LiNbO3 (space group C2/m, no. 12), uniaxial [100] strain of -0.8%
functional: GGA-PBE
hole mass (harmonic mean over directions): 1.471 m_e

Ge2Ga2S5 (space group P-3m1, no. 164)
functional: rev-vdW-DF2
volume: 19.3 Å³ per atom

RbLaAl2Ge2 (space group Pmm2, no. 25)
functional: GGA-PBEsol
volume: 25.6 Å³ per atom

CuBiPCl (space group Pmn2_1, no. 31)
functional: GGA-PBEsol
lowest optical phonon at the zone centre (negative if imaginary): 37.57 cm⁻¹

TiWAl2Ni2 (space group Imm2, no. 44)
functional: GGA-PBE
density of states within about 0.2 eV of the Fermi level: 1.001 states/eV per atom

Sc5Al2As7 (space group C2/m, no. 12)
functional: r²SCAN
volume: 20.0 Å³ per atom

Li5Cl4Br (space group R-3m, no. 166)
functional: PET-OMat-S (machine-learned potential)
shear modulus (Hill average): 19.04 GPa
Young's modulus (Hill average): 47.10 GPa
elastic constant C11: 58.61 GPa
elastic constant C12: 17.92 GPa
elastic constant C13: 13.49 GPa
elastic constant C33: 61.58 GPa

SnZnTe2 (space group I4/mcm, no. 140)
functional: DFT-LDA
formation energy: 0.11 eV per atom

CuYS2 (space group I-42d)
functional: GGA-PBE
volume: 23.5 Å³ per atom
observed: CuYS2 (Pnma): volume 21.06 Å³/atom (diffraction)

Ba2TiTaO6 (space group P4/mmm, no. 123), under biaxial strain of -2% in the (001) plane
functional: PBE+rVV10L
density of states within about 0.2 eV of the Fermi level: 0.229 states/eV per atom
energy relative to the unstrained cell: 13.47 meV/atom
mean in-plane stress, positive in tension: -8.126 GPa

KErH2 (space group P-3m1, no. 164)
functional: GGA-PBEsol
density of states within about 0.2 eV of the Fermi level: 1.677 states/eV per atom
mean Fermi velocity: 0.949 10⁵ m/s
spin polarisation near the Fermi level: -64.05 %
largest spin moment on one atom: 2.462 μB

Ag4CuInSn2 (space group Pm, no. 6), under biaxial strain of -3% in the (010) plane
functional: r²SCAN
lattice constant a: 5.655 Å
lattice constant b: 4.729 Å
lattice constant c: 5.701 Å
density: 9.228 g/cm³
mean distance to the nearest neighbour: 2.773 Å
shortest distance from Cu to its first shell of neighbours: 2.680 Å

Nb2CrN3 (space group P-6m2, no. 187), at 4 gigapascals
functional: GGA-PBE
remark: doubtful
density of states within about 0.2 eV of the Fermi level: 0.462 states/eV per atom

GaSe, ultrathin sheet, in-plane εxx = εyy = +2%
functional: revPBE
ionization energy: 5.62 eV

V2O5 (space group P-1), +3% biaxial strain in the (100) plane, other dimensions held
functional: PBE+D3(BJ)
remark: doubtful
electron effective mass: 3.26 electron masses

GeHfO3 (space group Amm2, no. 38)
functional: GGA-PBE
lattice constant a: 4.050 Å
lattice constant b: 5.799 Å
lattice constant c: 6.086 Å
density: 6.950 g/cm³
mean distance to the nearest neighbour: 1.972 Å
shortest distance from O to its first shell of neighbours: 1.919 Å

RbCuScN2 (space group P-4m2, no. 115)
functional: GGA-PBE
magnetic moment: 0.13 μB per atom

Ni2GaAl (space group P4/mmm, no. 123), under biaxial strain of -2% in the (110) plane
functional: GGA-PBE
volume: 12.1 Å³ per atom

Ti6IrAg (space group Pm-3, no. 200)
functional: WC
remark: doubtful: it includes the strain energy of another functional's geometry
formation energy: -0.30 eV per atom

La4Y2O9 (space group R3, no. 146), under biaxial strain of +1% in the (0001) plane
functional: r²SCAN
energy relative to the unstrained cell: 2.344 meV/atom
mean in-plane stress, positive in tension: 2.396 GPa

FeRu (space group Pm-3m)
functional: AM05
formation energy: 0.23 eV per atom

Sr2ZrHfO6 (space group Amm2, no. 38), initial space group Amm2
functional: GGA-PBEsol
lattice constant a: 8.225 Å
lattice constant b: 5.812 Å
lattice constant c: 5.863 Å
density: 6.410 g/cm³
mean distance to the nearest neighbour: 2.152 Å
shortest distance from Zr to another atom: 2.025 Å

Mg2Pb3Se5 (space group I4/mmm), +1.6% uniaxial strain along [100]
functional: GGA-PBE
hole mass (harmonic mean over directions): 0.228 m_e
energy relative to the unstrained cell: 1.259 meV/atom
uniaxial stress, positive in tension: 0.950 GPa

NaBiO3 (space group R3c, no. 161)
functional: MACE-MPA-0+D3(BJ) (machine-learned potential)
shear modulus (Hill average): 45.83 GPa
Young's modulus (Hill average): 119.2 GPa
elastic constant C11: 167.4 GPa
elastic constant C12: 73.85 GPa
elastic constant C13: 71.39 GPa
elastic constant C33: 133.5 GPa

WMoS3Se (space group Cm)
functional: r²SCAN+D3(BJ)
lattice constant a: 12.67 Å
lattice constant b: 3.203 Å
lattice constant c: 5.546 Å
density: 6.781 g/cm³
mean distance to the nearest neighbour: 2.421 Å
β of the conventional cell: 98.21 °

Hf3ZrTiN5 (space group Imm2, no. 44), under biaxial strain of -0.75% in the (001) plane
functional: r²SCAN
density of states within about 0.2 eV of the Fermi level: 0.318 states/eV per atom
energy relative to the unstrained cell: 2.287 meV/atom
mean in-plane stress, positive in tension: -4.282 GPa

Y2GeSiO7 (space group C2/m, no. 12)
functional: HSE06@PBE
computed smallest direct gap: 6.319 eV

MgCdS2 (space group P4/mmm, no. 123)
functional: GGA-PBE
computed band gap: 0.20 eV

CrVO3 (space group R32, no. 155), under biaxial strain of +1% in the (0001) plane
functional: MACE-MPA-0 (machine-learned potential)
energy relative to the unstrained cell: 2.094 meV/atom
mean in-plane stress, positive in tension: 3.179 GPa

Cu2Mn2AsBi (space group P4mm, no. 99)
functional: GGA-PBEsol
volume: 16.2 Å³ per atom

Hf3SnO8 (space group I-42m, no. 121)
functional: r²SCAN
computed smallest direct gap: 4.547 eV

Lu (space group P63/mmc), at 2 GPa
functional: GGA-PBEsol
change in volume: -3.599 %